Simulation summary

We ran HSE06@PBE on GaAlN2 in P4/mmm (+2.4% biaxial strain in the (001) plane, other dimensions held) and found that its calculated electronic band gap is 2.01 eV.

We ran PBEsol on rock salt magnesium sulfide (+1% biaxial strain in the (001) plane) and found that its calculated electronic band gap is 2.63 eV.

In experiments on unstrained GeO2 (rutile, P42/mnm), the band gap is 4.68 eV (10 K, optical absorption). When rutile GeO2 in P42/mnm (+1.5% biaxial strain in the (001) plane, other dimensions held) is calculated with r2SCAN, the calculated electronic band gap is 1.98 eV.

We ran PBE0@PBE on Al$_2$YInN$_4$ in I$\bar{4}$, tetragonal and found that its calculated electronic band gap is 3.67 eV.

As measured, SiO2 (P3221) has an optical gap of 8.5 eV (the onset of absorption, not the exciton's peak, at 80 K, by optical absorption, on a single crystal). We ran PBE on beta-cristobalite SiO2 in I-42d and found that its calculated electronic band gap is 5.89 eV.

Experiment gives SiC (cubic, F-43m) at ambient pressure a band gap of 2.39 eV (300 K). We ran GLLB-SC on 3C-SiC in F-43m (at 3 GPa) and found that its calculated electronic band gap is 2.49 eV.

When Al$_2$InP$_2$As in I$\bar{4}$m2, tetragonal is calculated with PBE+D3, the calculated electronic band gap is 1.58 eV.

We ran LDA on AgRb$_3$Br$_4$ in Pm$\bar{3}$m, cubic and found that its calculated electronic band gap is 1.08 eV.

In experiments on ZnO (F-43m), the band gap is 3.27 eV (zinc blende). When ZnO in F-43m is calculated with GW (G0W0 from PBE), the calculated electronic band gap is 1.81 eV.

When TaVB$_2$ in P$\bar{6}$m2, hexagonal is calculated with PBEsol, the calculated electronic band gap is 0.00 eV.

We ran HSE06@PBE on AlBN2 in P-4m2 (+3% shear strain between [001] and [100]) and found that its calculated electronic band gap is 3.93 eV.

Experimentally, unstrained ZnS (sphalerite, F-43m) has a band gap of 3.6 eV. When cubic zinc sulfide (+0.8% biaxial strain in the (001) plane) is calculated with HSE06@PBE, the calculated electronic band gap is 3.35 eV.

We ran HSE06 on KH in Fm-3m (on the lattice of RbH) and found that its calculated electronic band gap is 4.15 eV.

When Hf2Au in I4/mmm (+1.6% biaxial strain in the (001) plane) is calculated with r2SCAN, the calculated electronic band gap is 0.00 eV.

We ran LDA on dihafnium silicide (Hf$_2$Si) in I4/mcm, tetragonal and found that its calculated electronic band gap is 0.00 eV.

We ran rev-vdW-DF2 on SrNaSb in P$\bar{6}$2m, hexagonal and found that its calculated electronic band gap is 0.95 eV.

When GeSi$_7$ in R3m, rhombohedral is calculated with PBE, the calculated electronic band gap is 0.67 eV.

When GaScN2 in P3m1 is calculated with HSEsol, the calculated electronic band gap is 3.44 eV.

When NbRu2 in I4/mmm is calculated with r2SCAN, the calculated electronic band gap is 0.00 eV.

We ran B3LYP on delafossite copper indium oxide and found that its calculated electronic band gap is 2.13 eV.

We ran r²SCANh on K2HCl in P4/mmm and found that its calculated electronic band gap is 4.82 eV.

Experimentally, CdF2 (Fm-3m) has a band gap of 8.0 eV (approximate value). When fluorite cadmium fluoride in Fm$\bar{3}$m, cubic is calculated with HSE06, the calculated electronic band gap is 5.22 eV.

When YKS2 (R-3m) is measured, the optical gap is 4.01 eV (at room temperature, from photoluminescence excitation spectra, on an Eu-doped single crystal). We ran HSE06@PBE on YKS$_2$ in R$\bar{3}$m, rhombohedral (on the lattice of KBiS2) and found that its calculated electronic band gap is 3.53 eV.

Experiment gives unstrained BP (F-43m) a band gap of 2.1 eV. When c-boron phosphide (-1% uniaxial strain along [110]) is calculated with MS2, the calculated electronic band gap is 1.58 eV.